Calculated properties

Crystal	Symmetry	System	Method	Remark	Result	experiment
Li₃Zn₅Ag₆	No. 38	-	PET-OMAD-S (machine-learned potential)	-	V/N 15 A^3/atom	-
SnPtO4	Cmmm	-	MACE-MPA-0 (machine-learned potential)	-	bulk modulus K 174 GPa	-
4H-germanium	-	substitutional lithium impurity (LiGe) (site 1 of 2), 1 out of 32	r2SCAN meta-GGA	doubtful	substitution energy E_sub 1.6 eV	-
SrPdGa₂	No. 166	-	DFT (PBEsol)	-	V/N 22 A^3/atom	-
monoclinic zirconia	-	vanadium-for-zirconium substitution, 1 out of 8	r2SCAN meta-GGA	doubtful	computed maximum gap around the Fermi energy 1.556 eV	undoped ZrO2 (P21/c): band gap 5.5 eV
ordered GaTe₀.₅S₀.₅	-	free-standing 2D crystal	DFT (PBEsol)	-	electron affinity (EA) 4.2 eV	-
HfZrTi2Pd4Cu4Al4	I-42m	-	HSE06 hybrid DFT	-	N(E) within ~0.4 eV of EF 0.316 states/eV per atom	-
ordered YPTe₀.₇₅Se₀.₂₅	No. 8	-	r2SCAN meta-GGA	-	V/N 24 A^3/atom	-
FeBi₂HfO₆	No. 14	lead-for-bismuth substitution (PbBi), 1 out of 8	r2SCAN meta-GGA	-	substitution energy E_sub -0.8 eV	-
ScHfSb	No. 129	indium-for-antimony substitution (InSb), 1 out of 8	r2SCAN meta-GGA	-	N(E) within ~0.4 eV of EF 0.712 states/eV per atom	-
V3Mo8	C2/m	-	r2SCAN+rVV10	-	N(E) within ~0.4 eV of EF 0.537 states/eV per atom	-
TiCl₂ (titanium dichloride)	No. 160	free-standing 2D crystal, thickness of 2 layers	HSE06+D3(BJ)	-	E_vac − E_VBM 4.5 eV	-
CaTa₂O₆ (calcium metatantalate)	No. 12	-	r2SCAN+D3(BJ)-ATM	-	computed direct gap Eg,dir 4.757 eV	-
CaMg₅ZnCu	No. 44	-	r2SCAN meta-GGA	-	ΔEf -0.1 eV/atom	-
SrMg2P2	P-3m1	-	LAK	-	computed direct gap Eg,dir 2.930 eV	-
Ta₄W₂Mo₃	No. 164	(101̄0) facet, 11.7-Å-thick slab	DFT (PBEsol)	-	computed band gap 0.0 eV	-
In₃Al₄P₆As	No. 8	-	r2SCAN meta-GGA	-	length of lattice vector a 13.31 angstrom; unit-cell edge length b 4.019 angstrom; c-axis length 12.08 angstrom	-
Sr2Zn4GeSi3	P-4m2	neutral O interstitial, 30-atom cell	HSE06 hybrid DFT	-	N(E) within ~0.4 eV of EF 0.145 states/eV per atom	-
zinc blende gallium nitride	No. 216	cobalt-for-gallium substitution (CoGa), 1 out of 16	r2SCAN meta-GGA	doubtful: the run may have ended in a false, metastable or unconverged electronic or spin state	substitution energy E_sub 2.8 eV	-
Mg₃BN₃ (magnesium boron nitride)	No. 123	neutral boron-site vacancy (VB), supercell of 56 atoms	PBEsol0	doubtful	computed maximum gap around the Fermi energy 0.926 eV	-
CuTiZrS₄	No. 74	neutral titanium-site vacancy (VTi), 28-atom supercell, referenced to the pure elements	WC	doubtful: it includes the strain energy of another functional's geometry	defect formation enthalpy ΔHf 4.3 eV	-
PbCd2STe2	P3m1	neutral S vacancy, 24-atom cell, from the pure elements	rev-vdW-DF2	doubtful: it relaxed to a cell whose proportions differ from the given one's by over 8%	defect formation enthalpy ΔHf 1.8 eV	-
PdAuCuSn₂	-	(112̄0)-cut slab, thickness ≈ 9 Å, indices referred to the ordered cell, In substituted for the outermost Sn	HSE06 hybrid DFT	-	computed band gap 0.0 eV	-
NaAcPb2S4	I4/mmm	-	PET-OMat-S (machine-learned potential)	-	ΔEf -1.2 eV/atom	-
TiNiSi₂	No. 129	(101) facet, 9.8-Å-thick slab	r2SCAN+rVV10	-	N(E) within ~0.2 eV of EF 0.627 states/eV per atom	-
Sr₂Pt₃NiAl₄	No. 21	potassium-for-strontium substitution (KSr), 1 out of 6	SevenNet-l3i5 (machine-learned potential)	-	substitution energy E_sub 1.6 eV	-
La₃Pd₂NiSn₃	No. 157	aluminum-for-tin substitution (AlSn), 1 out of 9	r2SCAN meta-GGA	-	length of lattice vector a 7.651 angstrom; c-axis length 4.111 angstrom; average of the 12 shortest interatomic distances from the doping site 3.136 angstrom; volume change per atom -0.946 %	-
Pd₃Au₄Cu	No. 12	(010) facet, 4.0-Å-thick slab	r2SCAN meta-GGA	-	N(E) within ~0.2 eV of EF 0.594 states/eV per atom	-
ScPt₂In	No. 123	-	DFT-LDA	doubtful: it includes the strain energy of another functional's geometry	ΔEf -0.9 eV/atom	-
Ti₃Fe₈Al	No. 156	magnesium-for-titanium substitution (MgTi) (next to 1 Al, 12 Fe and 3 Ti), 1 out of 9	r2SCAN meta-GGA	doubtful	N(E) within ~0.4 eV of EF 0.574 states/eV per atom; electron spin polarization in an energy window around EF -13.32 %; total spin magnetic moment of the cell 42.51 μB; maximum local spin moment 2.485 μB	-
Ti₅VC₃N₃	No. 6	neutral titanium-site vacancy (v(Ti)) (next to 1 C and 5 N), 24-atom supercell, referenced to the pure elements	OFR2	doubtful: it includes the strain energy of another functional's geometry	defect formation enthalpy ΔHf 4.6 eV	-
Hg₃STe₂	No. 119	-	Stillinger-Weber (force field)	-	V/N 31 A^3/atom	-